Computed values

Q: What does DFT-r2SCAN give for TaMo$_{2}$C$_{2}$ [P$\bar{3}$m1, no. 164]?
A: The shear modulus is 167 GPa and the Young's modulus is 425 GPa.

Task: estimate the r²SCAN+U result for SrCu$_{3}$O$_{4}$ [Pmmm, no. 47].
Answer: shear modulus 44 GPa and Young's modulus 119 GPa

Task: estimate the DFT-r2SCAN result for Ba3Zn3Sc2S9 [C2/c] (no spin).
Answer: shear modulus 26.4 GPa and Young's modulus 66.3 GPa

Task: estimate the r²SCAN+rVV10 result for chalcopyrite MgSnSb$_{2}$.
Answer: shear modulus 18 GPa and Young's modulus 47 GPa

In the lab, Fe2AlB2 (Cmmm) shows a shear modulus of 107.7 GPa (298 K, mechanical resonance) and a Young's modulus of 264.5 GPa (298 K, mechanical resonance).
Task: estimate the DFT-r2SCAN result for Fe$_{2}$AlB$_{2}$ [P4/mbm, no. 127].
Answer: shear modulus 173 GPa and Young's modulus 424 GPa

Q: What does DFT-r2SCAN give for CoAl$_{2}$ [P$\bar{6}$2m, no. 189]?
A: The shear modulus is 80 GPa and the Young's modulus is 204 GPa.

Q: What does r²SCAN+rVV10 give for CuGeP [Cc, no. 9]?
A: The shear modulus is 45 GPa and the Young's modulus is 113 GPa.

Q: What does DFT-r2SCAN give for Ir$_{3}$WO$_{8}$ [Immm, no. 71]?
A: The shear modulus is 91.7 GPa and the Young's modulus is 248 GPa.